GGA-PBE gives Nb8AsP7 (C2) (-0.75% biaxial strain in the (001) plane) a unit cell dimension a of 4.718 angstrom, a lattice parameter b of 11.37 angstrom, a lattice parameter c of 9.536 angstrom, a density ρ of 6.718 g/cm^3, an avg. NN distance r_NN of 2.526 angstrom and a smallest first-neighbour distance of niobium of 2.511 angstrom.

GGA-PBEsol gives TiSi (Cmmm, #65) (remark: without LO-TO splitting) a highest Γ-point phonon frequency of 364 cm^-1.

GGA-PBEsol gives a free-standing 2D crystal of ZrHf3S8 (remark: doubtful) an electron effective mass m* of 0.46 m_0.

r²SCAN predicts that hexagonal La2O3 (+1.5% biaxial strain parallel to (0001)) has an E_strain of 5.083 meV/atom and a mean in-plane normal stress in the tension-positive convention of 3.234 GPa.

PET-OMat-S (machine-learned potential) predicts that AgAuSn2 (P-3m1, #164) has a compression modulus of 63 GPa.

SevenNet-0 (machine-learned potential) predicts that YScLa2O6 (P-3m1, #164) has an average volume per atom of 16.5 Å³/atom.

r2SCAN+rVV10 gives Ti2WMoTe8 (P-6m2, #187) (+1.6% [1-100] uniaxial strain) a computed band gap E_g of 0.00 eV.

GGA-PBEsol predicts that Na2MgSe2 (Ibam, #72) (-1.2% [001] uniaxial strain) has an average volume per atom of 24.9 Å³/atom.

r²SCAN predicts that BaCaTi2O6 (P4/mmm, #123) (remark: doubtful) has a harmonic mean of the directional hole effective masses of 1.216 m_0.

vdW-DF-C09 gives a free-standing 2D crystal of WSSe (uniaxial ε = +4% along the shortest lattice translation) an ionisation energy of 5.55 eV.

GGA-PBEsol gives YAlN2 (P4/mmm) a harmonic mean of the directional hole effective masses of 0.221 m_0, a polycrystalline shear modulus in the Voigt-Reuss-Hill approximation of 139.6 GPa, a Hill-averaged Young's modulus of 335.2 GPa, a C11 of 376.7 GPa and a C12 of 76.61 GPa.

r2SCAN0 predicts that ScYN2 (P4/mmm) has a computed minimum direct band gap of 1.891 eV.

GGA-PBE gives Ba2TiNbO6 (P4/mmm, #123) (at 7.5 GPa) a DOS near E_F (about ±0.2 eV) of 0.191 states/eV per atom.

rigid-ion Morse (force field) predicts that MgZnO2 (R-3m, #166) (-1.5% [0001] uniaxial strain) has an E_strain of 1.836 meV/atom and an axial stress under uniaxial loading (tensile positive) of -4.185 GPa.

GGA-PBEsol predicts that MgPbSSe (P3m1, #156) has a unit cell dimension a of 4.270 angstrom, a lattice parameter c of 7.605 angstrom, a density ρ of 4.735 g/cm^3 and an avg. NN distance r_NN of 2.575 angstrom.

GGA-PBE predicts that B20 RuGe (+2% equibiaxial strain in (111), other strain components zero) has an avg. NN distance r_NN of 2.485 angstrom, a smallest first-neighbour distance of ruthenium of 2.465 angstrom and a longest Ru–X distance (X = first-shell neighbor) of 3.054 angstrom.

GGA-PBEsol predicts that CaIrO3-type NaNiF3 has a largest local spin magnetic moment μ_spin of 1.642 μB. In the lab, NaNiF3 (perovskite, Pnma) shows an ordered moment of 2.2 μB (for Ni, neutron diffraction).

PBE+D3(BJ) predicts that BiSbTe3 (P21/m, #11) (-0.5% biaxial strain parallel to (001)) has a computed minimum direct band gap of 0.193 eV.

GGA-PBEsol predicts that NbAs2 (C2/m, #12) (+0.5% [100] uniaxial strain) has an average volume per atom of 17.8 Å³/atom. In experiments on unstrained NbAs2 (C2/m), the volume is 18.01 Å³/atom (295 K, diffraction).

optB88-vdW gives BaSi (Cmcm, #63) (remark: doubtful) an average v_F of 3.040 10⁵ m/s.

GGA-PBE gives Mg3Ir (P63/mmc, #194) (remark: without LO-TO splitting) a highest Γ-point phonon frequency of 366 cm^-1.

GGA-PBEsol predicts that zinc-blende FeO (in the unit cell of ZnO) has a compression modulus of 155 GPa. When unstrained FeO (NaCl type, Fm-3m) is measured, the bulk modulus is 153 GPa.

GW (G₀W₀@PBE) predicts that GaAlN2 (Pmn21, #31) has a computed band gap E_g of 4.10 eV.

r²SCAN predicts that TiS (P63mc) (remark: doubtful: it includes the strain energy of another functional's geometry) has a ΔH_f of -1.14 eV/atom. When TiS (P63/mmc) is measured, the formation enthalpy is -65 kcal/mol (298 K).